Calculated properties

trigonal MnTi2F9 (space group P-3m1)
functional: CHGNet 0.3.0 (machine-learned potential)
shear modulus (Hill average): 21.58 GPa
Young's modulus (Hill average): 59.27 GPa
elastic constant C11: 108.1 GPa
elastic constant C12: 58.49 GPa
elastic constant C13: 69.67 GPa
elastic constant C33: 89.23 GPa

CClN (space group I4mm)
functional: rVV10
volume: 22.5 Å³/atom
measured: CClN (Pmmn): volume = 21.63 Å³/atom (diffraction)

rhombohedral Ag3Au2 (space group R-3m), fixed Pt2Ag3 cell
functional: DFT-PBEsol
density of states within about 0.2 eV of the Fermi level: 0.255 states/eV per atom

tetragonal BeMg3N2O (space group P4/mmm)
functional: MACE-MPA-0 (machine-learned potential)
formation energy: -1.39 eV/atom

Lu4ZrAg5 (space group P4/mmm), on the lattice of Sc4ZrAg5
functional: DFT-PBEsol
density of states within about 0.2 eV of the Fermi level: 0.716 states/eV per atom
shear modulus (Hill average): 38.41 GPa
Young's modulus (Hill average): 104.9 GPa
elastic constant C11: 158.3 GPa
elastic constant C12: 113.2 GPa
elastic constant C13: 118.6 GPa

rhombohedral ZnFe3 (space group R-3m), spins antiparallel between neighbouring (11-20) planes
functional: DFT-PBEsol
volume: 10.9 Å³/atom

monoclinic Cu5Ag2Al (space group C2/m)
functional: PET-OMat-S (machine-learned potential)
bulk modulus: 120 GPa

orthorhombic Bi2FeO6 (space group Pnnm)
functional: DFT-HSE06
calculated band gap: 0.00 eV

TiMo3S6Te2 (space group P3m1), -0.8% biaxial strain in the (0001) plane
functional: vdW-DF2
density of states within about 0.4 eV of the Fermi level: 0.236 states/eV per atom

AgAl5 (space group P4/mmm)
functional: PET-OMat-S (machine-learned potential)
volume: 16.6 Å³/atom

Hf4Mo3 (space group R-3m)
functional: r²SCAN+SOC
calculated band gap: 0.00 eV

orthorhombic Sn2Si4C5Ge (space group Pmm2)
functional: r²SCAN-L
calculated band gap: 0.00 eV

monoclinic NiCu4Si2S7 (space group C2), external pressure of 3 GPa
functional: DFT-r2SCAN
longest distance from Ni to its first shell of neighbours: 2.252 Å
change in volume: -3.167 %

cubic InCuIrTa (space group F-43m)
functional: DFT-r2SCAN
bulk modulus: 209 GPa

tetragonal ZnScMg2 (space group I4/mmm)
functional: DFT-PBEsol
density of states within about 0.2 eV of the Fermi level: 0.449 states/eV per atom

tetragonal CdZnLa4As8 (space group I-42m), +1% uniaxial deformation along [100]
functional: DFT-r2SCAN
volume: 24.8 Å³/atom